Calculated properties

compound & space group & system & functional & result & lab value \\
\hline
monoclinic zirconia(010) slab & - & 5.2 Å film & PBE & EA 1.7 eV & ZrO2 (phase not stated): electron affinity 2.5 eV \\
O'3-sodium nickel oxide & - & N dopant on an O site, 25% N & PBEsol & cell parameter a 5.051 Å; lattice constant b 2.902 Å; unit cell dimension c 5.505 Å; mean dopant-site bond length (CN = 2) 1.910 Å; per-atom volume change ΔV/V_0 -1.773 % & - \\
CrB-type vanadium monoboride(001) slab & - & 8.9 Å film & PW91 & DOS near E_F (about ±0.2 eV) 0.464 states/eV per atom & - \\
TiS2 (titanium disulfide) & P63/mmc, hexagonal & 2D sheet, 4 layers & HSE06 & theoretical energy gap 0.9 eV & TiS2 (P-3m1): band gap 1.0 eV (film, 1 layer, ARPES) \\